Computed values

Within MACE-MPA-0+D3(BJ) (machine-learned potential), rock-salt YN (space group Fm-3m) (-0.5% biaxial strain in the (111) plane) is found to have an energy relative to the unstrained structure of 0.856 meV per atom and a direction-averaged in-plane stress σip (positive for tension) of -1.924 GPa.

Within rVV10, C12H12N2Te2 (space group #2) (uniaxial [001] strain of +1.5%) is found to have a hole effective mass (harmonic mean over directions) of 1.117 m_e, an energy relative to the unstrained structure of 0.074 meV per atom and a uniaxial stress (tension positive) of 0.106 GPa.

rhombohedral KNbO3 (space group #160) ((10-10) plane strained biaxially by -1%) was studied in PBEsol, where its volume equals 13 A^3/atom. In the lab, unstrained KNbO3 (P4mm) shows a volume of 12.98 Å³/atom (diffraction).

MoCo7 (space group #187) was studied in WC, where its net magnetic moment μ equals 0.8 μB/atom.

Within rVV10, C14H6Br2O2 (space group #2) (2 GPa) is found to have a volume of 10 A^3/atom. When C14H6Br2O2 (P-1) at ambient pressure is measured, the volume is 11.91 Å³/atom (100 K, diffraction).

Nb2Mn3Co (space group #166) was studied in RPA@r²SCAN, where its enthalpy of formation equals -0.2 eV/atom.

Within PBEsol, Ag3Cd (space group #221) is found to have a DOS near EF (about ±0.2 eV) of 0.266 states/eV per atom and a mean magnitude of the group velocity on the Fermi surface of 12.79 10⁵ m/s.

Within SevenNet-l3i5 (machine-learned potential), LuIn3 (space group #221) (in the unit cell of NpIn3) is found to have a K0 of 47 GPa.

Within PBEsol, La2CrCu3P4 (space group #115) is found to have a volume of 16 A^3/atom.

rhombohedral BiFeO3 (shear strain of +1.8% between the [1-100] and [11-20] directions) was studied in HSE06 (remark: doubtful), where its hole effective mass (harmonic mean over directions) equals 1.737 m_e.

Within HSE06, rock-salt SrO (space group Fm-3m) (+1% biaxial strain in the (110) plane) is found to have a volume of 17 A^3/atom. Experiment gives unstrained SrO (Fm-3m) a volume of 17.01 Å³/atom (diffraction).

Li2MnZrSe4 (space group P2/m) (spins alternating (010) planes) was studied in PBEsol, where its volume equals 19 A^3/atom.

Within MACE-MPA-0 (machine-learned potential), Pt3Al (space group I4/mcm) is found to have a volume of 15 A^3/atom.

CaK2I4 (space group #12) was studied in HSEsol (remark: doubtful), where its electron band mass equals 0.62 m_e.

Within rMS-RPBEl, Mg2LaTaO6 (space group #148) (10 GPa) is found to have a median energy of optical transitions of 8.693 eV.

ordered Mg0.25Cd0.75 (space group #59) (in the unit cell of MgAg3) was studied in WC, where its DOS near EF (about ±0.2 eV) equals 0.214 states/eV per atom.

Within PBEsol, Ge5SnS5Se (space group P3m1) (-1.5% biaxial strain in the (10-10) plane) (remark: doubtful: the cells may differ in a second way, such as a distortion that only some of them made, so their differences needn't come from the stated change) is found to have a volume of 20 A^3/atom.

Within LDA, IrPt4Ni3 (space group #139) is found to have a theoretical energy band gap of 0.0 eV.

In3Na2TiO6 (space group #12) was studied in HSE06, where its volume equals 15 A^3/atom.

Pt2Al3 (space group P63/mmc) (at 6 GPa) was studied in r²SCAN, where its volume equals 16 A^3/atom.

CrW3C2N2 (space group P3m1) was studied in PBEsol+DMFT, where its long-time d-shell moment in the paramagnet (maximum over sites) equals 0.187 μ_B, its largest unscreened (instantaneous) d-shell local moment equals 1.924 μ_B and its quasiparticle mass enhancement equals 1.104.

C6H14Fe2N4O4Se2 (space group #2) was studied in rVV10, where its hole effective mass (harmonic mean over directions) equals 2.289 m_e, its VRH shear modulus G equals 3.78 GPa, its Young's modulus (Voigt–Reuss–Hill average) equals 10.26 GPa and its VRH Poisson's ratio equals 0.357.

Within PBEsol, CaFePtSi2 (space group #119) is found to have a unit-cell parameter a of 3.984 Å, a length of lattice vector c of 9.960 Å, a density of 7.292 g/cm3 and a mean nearest-neighbor separation of 2.496 Å.

HfTaTeSSe2 (space group #6) (+2.4% equibiaxial strain in (001), other strain components zero) was studied in r²SCAN+rVV10+SOC, where its DOS near EF (about ±0.4 eV) equals 0.475 states/eV per atom.

Pb2AlTaO6 (space group R-3) was studied in rev-vdW-DF2, where its volume equals 16 A^3/atom.

Within HSE06, PbS (space group #63) (6 GPa) is found to have an E_onset (α = 10 μm⁻¹) of 2.127 eV, an optical reflectance for 589 nm light of 42.73 %, a refractive index at 589 nm of 4.732, a refractive index at 193 nm of 1.312 and an extinction coefficient at 193 nm of 2.257. Experiment gives PbS (Fm-3m) at ambient pressure a refractive index of 4.17 (extrapolated to infinite wavelength).

defect chalcopyrite HgGa2Se4 (space group #82) (uniaxial [001] strain of +1%) was studied in PBEsol, where its hole effective mass (harmonic mean over directions) equals 0.213 m_e, its energy relative to the unstrained structure equals 0.219 meV per atom and its uniaxial stress (tension positive) equals 0.307 GPa.

Within HSE06, HfFeIr2 (space group #123) (remark: doubtful: the cell isn't fully relaxed; without LO-TO splitting) is found to have a maximum zone-center phonon frequency (no LO-TO splitting) of 227 1/cm.

Within SCAN+rVV10, Rh4Sb4SeS3 (space group R3) (-1.5% biaxial strain in the (0001) plane) is found to have a theoretical energy band gap of 1.0 eV.

Within PBEsol, Sr3Ga2As4 (space group #12) (uniaxial [010] strain of -0.5%) is found to have a volume of 26 A^3/atom.

Within HSE06, A15 V3Au (space group #223) is found to have a theoretical energy band gap of 0.0 eV. In experiments on V3Au (Pm-3n), the band gap is 0 eV (A15, a metal, no gap).

Within r²SCAN, Co5NiS8 (space group #216) is found to have a DOS near EF (about ±0.4 eV) of 0.583 states/eV per atom.